CsCl-type CsH
functional: r2SCAN meta-GGA
formation energy from the elements: -0.25 eV/atom
measured: CsH (Fm-3m): formation enthalpy -54.2 kJ/mol (at 298 K, from a table of recommended values)

ScMnCo4Al2 (P4/mmm, No. 123)
functional: DFT (PBEsol)
formation energy from the elements: -0.41 eV/atom

Sc18C2O6N9H (Pmmm, No. 47)
functional: r2SCAN meta-GGA
formation energy from the elements: -2.34 eV/atom

ZrTiRu4Ge2 (P4/mmm, No. 123)
functional: HSE06 hybrid DFT
formation energy from the elements: -0.92 eV/atom

MnVS3 (P2_1/m, No. 11)
functional: r2SCAN meta-GGA
formation energy from the elements: -1.04 eV/atom

MnNi2Al3 (Cmmm)
functional: r2SCAN meta-GGA
formation energy from the elements: -0.50 eV/atom

K2GeSb2 (Ibam)
functional: r2SCAN+rVV10
formation energy from the elements: -0.39 eV/atom

Al2Si7As2 (R3m, No. 160)
functional: r2SCAN meta-GGA
formation energy from the elements: -0.19 eV/atom

Ca2ThGeMo2O12 (I4_1/a, No. 88)
functional: HSE06 hybrid DFT
formation energy from the elements: -2.64 eV/atom

HoBO3 (R-3c, No. 167)
functional: r2SCAN meta-GGA
formation energy from the elements: -3.38 eV/atom

Li2Ag4Te3 (P2/c)
functional: r2SCAN+D4
formation energy from the elements: -0.43 eV/atom

TaVTc2 (Fm-3m, No. 225)
functional: r2SCAN meta-GGA
formation energy from the elements: -0.47 eV/atom

MoTcN (P4/nmm, No. 129)
functional: DFT (PBEsol)
formation energy from the elements: -0.28 eV/atom

Dy2MgTiO6 (P2_1/c, No. 14)
functional: r2SCAN+rVV10
formation energy from the elements: -3.69 eV/atom

InPbBi (P6_3mc, No. 186)
functional: r2SCAN+rVV10
formation energy from the elements: 0.02 eV/atom

Bi2ZrO4Cl2 (I4/mmm)
functional: r2SCAN meta-GGA
formation energy from the elements: -2.13 eV/atom

V5Si2P2 (Cmce, No. 64)
functional: DFT (PBEsol)
formation energy from the elements: -0.69 eV/atom

spinel MnTi2O4
functional: r2SCAN meta-GGA
formation energy from the elements: -2.82 eV/atom

SrAlSn (Imm2)
functional: r2SCAN meta-GGA
formation energy from the elements: -0.50 eV/atom

MgAs2Te4 (R-3m)
functional: r2SCAN+rVV10
formation energy from the elements: -0.26 eV/atom

Au4Al3 (I4/mmm)
functional: r2SCAN meta-GGA
formation energy from the elements: -0.36 eV/atom

Pd4Au6Po4Te7 (P-3m1, No. 164)
functional: r2SCAN+rVV10
formation energy from the elements: -0.08 eV/atom

Ag4Br (Cmcm, No. 63)
functional: rev-vdW-DF2
formation energy from the elements: -0.08 eV/atom

Ag2NiSnO4 (P2/m)
functional: r2SCAN+U
formation energy from the elements: -1.16 eV/atom